compound & space group & case & functional & remark & computed minimum direct energy gap [eV] & expt. \\
\hline
Ge$_6$SSe$_2$Te$_3$ & #5 & biaxially strained by -1% in the (001) plane & HSE06@PBE & doubtful: the step to a band edge, which was taken from another method's bands, may not hold here & 0.586 & - \\
InAlPSb & #115 & in the unit cell of InAlAsSb & HSE06 & - & 0.767 & - \\
LaLuO$_3$ (lanthanum lutetium oxide) & #156 & - & PBE & - & 4.384 & LaLuO3 (Pnma): optical gap 5.6 eV (at an unstated temperature, on a single crystal) \\
MgScAlO$_4$ & #160 & biaxially strained by +1% in the (0001) plane & revTPSS & - & 4.133 & - \\
chalcopyrite MgSiN2 & I-42d & - & LDA & - & 3.766 & MgSiN2 (Pna21): smallest direct gap 6.35 eV (film, optical transmittance) \\
BaSrZr$_2$O$_6$ & #38 & - & WC & - & 3.466 & - \\
Si$_4$Ge$_2$As$_3$P$_3$ & - & two-dimensional crystal & LDA & - & 1.829 & - \\
InCu$_7$O$_4$ & #10 & biaxially strained by +3% in the (100) plane & r²SCAN & doubtful: the gap is so narrow that the bands may be crossed or inverted & 0.586 & - \\
Cd$_2$SSe & #160 & shear strain of +5.4% between the [11$\bar{2}$0] and [0001] directions & r²SCAN+D4 & - & 1.020 & - \\
SnGeF$_8$ & #12 & +2% uniaxial deformation along [010] & PBE0@PBE & - & 6.675 & - \\
Mo$_2$TeS$_3$ & #8 & +3% uniaxial deformation along [001] & LDA & - & 1.246 & - \\
Ba$_2$ZrTiO$_6$ & #225 & - & HSE06 & - & 3.858 & - \\